hexagonal K$_5$NaTe$_3$ in P$\bar{6}$2m, hexagonal was studied in r2SCAN meta-GGA, where its V/N equals 43.9 Å³/atom.

orthorhombic tridymite (SiO2) in C2221 (-2% biaxial strain in the (001) plane) was studied in BKS (force field), where its V/N equals 14.2 Å³/atom. Experimentally, unstrained SiO2 (C2221) has a volume of 15.08 Å³/atom (diffraction).

monoclinic W$_2$MoReTe$_8$ in Pm, monoclinic was studied in PBE+D3(BJ), where its V/N equals 24.5 Å³/atom.

tetragonal BaPbZr$_2$O$_6$ in P4mm, tetragonal was studied in MACE-MPA-0 (machine-learned potential), where its V/N equals 15.3 Å³/atom.